Calculated properties

Calculations on AlIn2Sb3 (space group C2221) with PET-OMAD-S+D3(BJ) (machine-learned potential) yield a modulus of rigidity (Hill average) of 21.81 GPa, a VRH Young's modulus of 56.91 GPa, a Poisson's ratio (Voigt–Reuss–Hill average) of 0.305, a Vickers hardness HV from an empirical formula of 3.293 GPa, a longitudinal sound velocity vl (polycrystalline) of 3.769 km s⁻¹ and a polycrystalline shear wave velocity of 1.997 km s⁻¹.
Calculations on Au (space group Fm-3m) with PET-OMat-S (machine-learned potential) yield a modulus of rigidity (Hill average) of 2.76 GPa, a VRH Young's modulus of 8.23 GPa, a second-order elastic constant C11 of 132.8 GPa, a second-order elastic constant C12 of 130.8 GPa, a second-order elastic constant C44 of 5.35 GPa and a Poisson's ratio (Voigt–Reuss–Hill average) of 0.490. Experiment gives it a shear modulus of 28 GPa (hard), a Young's modulus of 79 GPa, a C11 of 196 GPa (single crystal), a C12 of 161 GPa (single crystal, 298 K), a C44 of 42 GPa (fcc, 298 K) and a Poisson's ratio of 0.42.
Calculations on CdSe (space group P63/mmc) with PET-OMat-S (machine-learned potential) yield a modulus of rigidity (Hill average) of 8.68 GPa, a VRH Young's modulus of 24.86 GPa and a relative energy vs. the sphalerite-type polymorph of 178.2 meV atom⁻¹. In experiments on CdSe (P63mc), the shear modulus is 15.3 GPa and the Young's modulus is 50 GPa.
Calculations on BiSb3S3Te3 (space group R3m) with PET-OMat-S+D3(BJ) (machine-learned potential) yield a modulus of rigidity (Hill average) of 13.90 GPa, a VRH Young's modulus of 36.39 GPa and a Poisson's ratio (Voigt–Reuss–Hill average) of 0.309.
With DFT (LDA), we obtain for Al3BAs4 (space group P-43m) a modulus of rigidity (Hill average) of 50.88 GPa, a VRH Young's modulus of 127.7 GPa, a second-order elastic constant C11 of 135.0 GPa, a second-order elastic constant C12 of 62.76 GPa and a second-order elastic constant C44 of 64.04 GPa.
Calculations on ordered In0.5Ga0.5S (space group P4/mmm) with PET-OMAD-S (machine-learned potential) yield a modulus of rigidity (Hill average) of 22.12 GPa, a VRH Young's modulus of 59.74 GPa, a second-order elastic constant C11 of 95.55 GPa, a second-order elastic constant C12 of 52.74 GPa, a second-order elastic constant C13 of 50.13 GPa and a second-order elastic constant C33 of 102.1 GPa.
Calculations on SnAl2BaO6 (space group P4/mmm) with MACE-MPA-0 (machine-learned potential) yield a modulus of rigidity (Hill average) of 36.84 GPa, a VRH Young's modulus of 102.8 GPa, a second-order elastic constant C11 of 193.7 GPa, a second-order elastic constant C12 of 177.7 GPa, a second-order elastic constant C13 of 112.8 GPa and a second-order elastic constant C33 of 280.0 GPa.
Calculations on Ge11Si (space group Cm) with PET-OMAD-S (machine-learned potential) yield a modulus of rigidity (Hill average) of 40.55 GPa, a VRH Young's modulus of 101.0 GPa, a Poisson's ratio (Voigt–Reuss–Hill average) of 0.246, a Vickers hardness HV from an empirical formula of 6.124 GPa, a longitudinal sound velocity vl (polycrystalline) of 4.864 km s⁻¹ and a polycrystalline shear wave velocity of 2.825 km s⁻¹.
With SevenNet-l3i5+D3(BJ) (machine-learned potential), we obtain for HS (space group P41212) a modulus of rigidity (Hill average) of 7.28 GPa, a VRH Young's modulus of 18.65 GPa, a second-order elastic constant C11 of 26.41 GPa, a second-order elastic constant C12 of 8.81 GPa, a second-order elastic constant C13 of 9.71 GPa and a second-order elastic constant C33 of 19.46 GPa.
With EAM (force field), we obtain for FeCo2Pd (space group Pmmm) a modulus of rigidity (Hill average) of 49.23 GPa, a VRH Young's modulus of 134.5 GPa, a Poisson's ratio (Voigt–Reuss–Hill average) of 0.366, a longitudinal sound velocity vl (polycrystalline) of 4.962 km s⁻¹, a polycrystalline shear wave velocity of 2.281 km s⁻¹ and an elastic Debye temperature θD of 331.6 K.
Calculations on TaLiNaO2 (space group Cm) with PET-OMat-S (machine-learned potential) yield a modulus of rigidity (Hill average) of 33.45 GPa, a VRH Young's modulus of 88.07 GPa, an ω_max(Γ) of the simulation cell of 538.2 cm^-1, a Poisson's ratio (Voigt–Reuss–Hill average) of 0.317, a longitudinal sound velocity vl (polycrystalline) of 4.441 km s⁻¹ and a polycrystalline shear wave velocity of 2.301 km s⁻¹.
Calculations on 2H-Si0.5Ge0.5 with DFT-PBEsol yield a modulus of rigidity (Hill average) of 55.76 GPa, a VRH Young's modulus of 136.4 GPa and an energy per atom referenced to the Cm structure of 20.76 meV atom⁻¹.
With PET-MAD-S 1.6 (machine-learned potential), we obtain for Ca3AsBr3 (space group Pm-3m) a modulus of rigidity (Hill average) of 24.90 GPa, a VRH Young's modulus of 60.63 GPa, a second-order elastic constant C11 of 86.48 GPa, a second-order elastic constant C12 of 10.42 GPa, a second-order elastic constant C44 of 18.63 GPa and a Poisson's ratio (Voigt–Reuss–Hill average) of 0.217.
With PET-OMAD-S+D3(BJ) (machine-learned potential), we obtain for AlGa2YN4 (space group Pm) a modulus of rigidity (Hill average) of 58.41 GPa and a VRH Young's modulus of 156.4 GPa.
With DFT-PBEsol, we obtain for cubic Na3SbSe4 (space group I-43m) a modulus of rigidity (Hill average) of 5.52 GPa, a VRH Young's modulus of 15.31 GPa, a second-order elastic constant C11 of 36.54 GPa, a second-order elastic constant C12 of 15.32 GPa and a second-order elastic constant C44 of 3.46 GPa.
Calculations on ZrBa2GeO6 (space group Amm2) with MACE-MPA-0 (machine-learned potential) yield a modulus of rigidity (Hill average) of 62.87 GPa, a VRH Young's modulus of 157.7 GPa, a Poisson's ratio (Voigt–Reuss–Hill average) of 0.254, a longitudinal sound velocity vl (polycrystalline) of 5.585 km s⁻¹, a polycrystalline shear wave velocity of 3.207 km s⁻¹ and an elastic Debye temperature θD of 434.7 K.
Calculations on ordered HgS0.5Se0.5 (space group Cm) with PET-OMat-S (machine-learned potential) yield a modulus of rigidity (Hill average) of 14.62 GPa and a VRH Young's modulus of 39.54 GPa.
Calculations on AlSrGeH (space group P3m1) with DFT-PBEsol yield a modulus of rigidity (Hill average) of 41.59 GPa, a VRH Young's modulus of 98.65 GPa, a second-order elastic constant C11 of 143.2 GPa, a second-order elastic constant C12 of 38.92 GPa and a second-order elastic constant C13 of 23.28 GPa.
With MACE-MPA-0 (machine-learned potential), we obtain for ordered In0.5Sc0.5N (space group P3m1) a modulus of rigidity (Hill average) of 44.62 GPa, a VRH Young's modulus of 118.0 GPa, a second-order elastic constant C11 of 187.0 GPa, a second-order elastic constant C12 of 96.31 GPa, a second-order elastic constant C13 of 73.38 GPa and a second-order elastic constant C33 of 146.8 GPa.
Calculations on CsCl-type IrGa (space group Pm-3m) (on the lattice of IrAl) with SevenNet-0 (machine-learned potential) yield a modulus of rigidity (Hill average) of 28.18 GPa, a VRH Young's modulus of 81.49 GPa, a second-order elastic constant C11 of 272.7 GPa, a second-order elastic constant C12 of 241.7 GPa, a second-order elastic constant C44 of 42.00 GPa and a Poisson's ratio (Voigt–Reuss–Hill average) of 0.446.
Calculations on Fe2Co3Ni3 (space group Fmmm) with PET-OMat-S (machine-learned potential) yield a modulus of rigidity (Hill average) of 89.46 GPa and a VRH Young's modulus of 230.8 GPa.
With MACE-MPA-0 (machine-learned potential), we obtain for Cu2NiAg (space group R-3m) a modulus of rigidity (Hill average) of 44.03 GPa, a VRH Young's modulus of 118.0 GPa, a second-order elastic constant C11 of 200.1 GPa, a second-order elastic constant C12 of 96.81 GPa, a second-order elastic constant C13 of 76.86 GPa and a second-order elastic constant C33 of 207.7 GPa.
Calculations on Al3Ni3Zr2Y (space group Ima2) with PET-OMat-S (machine-learned potential) yield a modulus of rigidity (Hill average) of 51.73 GPa, a VRH Young's modulus of 134.8 GPa, an ω_max(Γ) of the simulation cell of 328.9 cm^-1 and an energy relative to the Amm2 ordering of -13.85 meV atom⁻¹.
Calculations on RbCs5Br6 (space group P2/m) with PET-MAD-S 1.6 (machine-learned potential) yield a modulus of rigidity (Hill average) of 9.69 GPa and a VRH Young's modulus of 23.54 GPa.
Calculations on AlN with MACE-MPA-0 (machine-learned potential) yield a modulus of rigidity (Hill average) of 107.4 GPa, a VRH Young's modulus of 267.6 GPa, a second-order elastic constant C11 of 360.6 GPa, a second-order elastic constant C12 of 132.9 GPa, a second-order elastic constant C13 of 90.26 GPa and a second-order elastic constant C33 of 262.0 GPa. In experiments on it, the shear modulus is 128 GPa (isotropic average), the Young's modulus is 350 GPa (hexagonal, ceramic), the C11 is 410 GPa (wurtzite, 300 K), the C12 is 149 GPa, the C13 is 99 GPa (wurtzite, 298 K) and the C33 is 390 GPa (wurtzite, 300 K).
With MACE-MPA-0 (machine-learned potential), we obtain for Zr2HfGeSi2N8 (space group Cm) a modulus of rigidity (Hill average) of 72.18 GPa and a VRH Young's modulus of 183.4 GPa.
Calculations on ordered Ta0.5Nb0.5P (space group C2) (C2 site ordering) with PET-OMat-S (machine-learned potential) yield a modulus of rigidity (Hill average) of 111.9 GPa, a VRH Young's modulus of 282.4 GPa, an ω_max(Γ) of the simulation cell of 394.9 cm^-1 and a configurational energy relative to the ordered Pc structure containing 38% unlike pairs of 0.631 meV atom⁻¹.
With DFT-r2SCAN, we obtain for NaMgF3 (space group Cmcm) (started as Cmcm) a modulus of rigidity (Hill average) of 38.47 GPa, a VRH Young's modulus of 97.89 GPa, an energy per atom referenced to the Pnma structure of 28.15 meV atom⁻¹, a Poisson's ratio (Voigt–Reuss–Hill average) of 0.272 and a longitudinal sound velocity vl (polycrystalline) of 6.221 km s⁻¹. Experiment gives NaMgF3 (Pnma) a shear modulus of 46.7 GPa (single crystal, Brillouin spectroscopy).
With SevenNet-0 (machine-learned potential), we obtain for TaTiBa2O6 (space group P4/mmm) a modulus of rigidity (Hill average) of 84.37 GPa, a VRH Young's modulus of 214.0 GPa, a Poisson's ratio (Voigt–Reuss–Hill average) of 0.268, a longitudinal sound velocity vl (polycrystalline) of 6.065 km s⁻¹, a polycrystalline shear wave velocity of 3.413 km s⁻¹ and an elastic Debye temperature θD of 472.0 K.
With CHGNet 0.3.0 (machine-learned potential), we obtain for rock-salt YSb (space group Fm-3m) a modulus of rigidity (Hill average) of 10.94 GPa, a VRH Young's modulus of 30.70 GPa, a second-order elastic constant C11 of 82.12 GPa, a second-order elastic constant C12 of 38.25 GPa, a second-order elastic constant C44 of 6.59 GPa and a Poisson's ratio (Voigt–Reuss–Hill average) of 0.403.
With EAM (force field), we obtain for Ni2Pt3Fe (space group P2/m) a modulus of rigidity (Hill average) of 54.70 GPa, a VRH Young's modulus of 151.1 GPa, a Poisson's ratio (Voigt–Reuss–Hill average) of 0.381, a longitudinal sound velocity vl (polycrystalline) of 4.150 km s⁻¹, a polycrystalline shear wave velocity of 1.817 km s⁻¹ and an elastic Debye temperature θD of 262.0 K.
Calculations on In2AlAs3 (space group P3m1) (on the lattice of In2AlSb3) with DFT-PBEsol (remark: doubtful) yield a modulus of rigidity (Hill average) of 21.03 GPa, a VRH Young's modulus of 45.23 GPa, a second-order elastic constant C11 of 45.47 GPa, a second-order elastic constant C12 of 6.98 GPa, a second-order elastic constant C13 of -0.06 GPa and a second-order elastic constant C33 of 55.03 GPa.